Crystal, Space group, Case, measured, Method, Remark, Volume [Å³/atom]
Co₃Si, "P6₃/mmc, hexagonal", +2% uniaxial strain along [0001], -, DFT-HSE06, -, 10
Co₄Ge, "C2/c, monoclinic", -, -, DFT-r2SCAN, doubtful, 11
Ta4SeS11, Pm, +1% biaxial strain in the (010) plane, -, r²SCAN+D3(BJ), -, 19
Fe₃Ni₇, "C2/m, monoclinic", +1.5% biaxial strain in the (001) plane, -, PET-OMat-S (machine-learned potential), -, 11
Sr₂IrPt₃In₄, "P4̄m2, tetragonal", -, -, DFT-HSE06, -, 23
C₈H₂₀Cl₄Se₂Sn, "P2₁/c, monoclinic", -, "volume = 11.92 Å³/atom (120 K, diffraction)", r²SCAN+D3(BJ)-ATM, -, 12
NbTe4, P4/mcc, +1.5% uniaxial strain along [001], unstrained NbTe4 (P4/mcc): volume = 27.67 Å³/atom (diffraction), TM, -, 29
yttrium orthoaluminate perovskite, -, -0.5% biaxial strain in the (001) plane, unstrained YAlO3 (P63/mmc): volume = 12.34 Å³/atom (diffraction), DFT-r2SCAN, -, 10